DFT results

compound & symmetry & observed & method & remark & heat of formation [eV atom⁻¹] \\
\hline
HfSiO4 & #46 & HfSiO4 (I41/amd): formation enthalpy -2050 kJ/mol (powder, 298 K, drop solution calorimetry) & r²SCAN & doubtful: it includes the strain energy of another functional's geometry & -3.24 \\